According to r2SCAN+rVV10, Li2CdSi [P63/mmc, #194] has a cell volume per atom of 17.6 Å³ per atom.
At the PBEsol level, CaTi2NbIn2 [P4/mmm, #123] shows a cell volume per atom of 20.5 Å³ per atom.
According to r2SCAN, Sr8Be2GeSi5O16(BO3)4 [P2, #3] has a cell volume per atom of 12.4 Å³ per atom.
According to r2SCAN+rVV10, Sn3Ge4Si [C2] has a cell volume per atom of 26.3 Å³ per atom.
In experiments on Y2Mo3O12 (P-421m), the volume is 16.54 Å³/atom (293 K, diffraction). According to r2SCAN, Y2Mo3O12 [C2/c, #15] has a cell volume per atom of 13.4 Å³ per atom.
As measured, MoTe2 (P63/mmc) has a volume of 24.96 Å³/atom (diffraction). According to r2SCAN+D4, 2H-MoTe2 [P63/mmc, #194] has a cell volume per atom of 25.9 Å³ per atom.
In experiments on BiMn2O5 (Pbam), the volume is 11.59 Å³/atom (diffraction). According to r2SCAN+U, mullite-type BiMn2O5 has a cell volume per atom of 11.7 Å³ per atom.
According to r2SCAN+rVV10, ThB2C [R-3m, #166] has a cell volume per atom of 12.3 Å³ per atom.
At the r2SCAN+U level, CaV2O6 [C2/m, #12] shows a cell volume per atom of 12.3 Å³ per atom.
At the r2SCAN level, Pt3Ga2 [R-3m] shows a cell volume per atom of 16.7 Å³ per atom.
According to r2SCAN+rVV10, ordered Rb0.75Li0.25Br [C2/m, #12] has a cell volume per atom of 35.3 Å³ per atom.
According to r2SCAN+rVV10, MoRuSi [F-43m, #216] has a cell volume per atom of 16.0 Å³ per atom.
According to r2SCAN, Li2AlNbO4 [P63/mmc, #194] has a cell volume per atom of 8.8 Å³ per atom.
At the r2SCAN level, LiVRuSi [F-43m, #216] shows a cell volume per atom of 12.3 Å³ per atom.
According to r2SCAN, InHfN2 [R-3m, #166] has a cell volume per atom of 15.1 Å³ per atom.
According to r2SCAN, Ta2ZnGa5 [P-4m2] has a cell volume per atom of 15.5 Å³ per atom.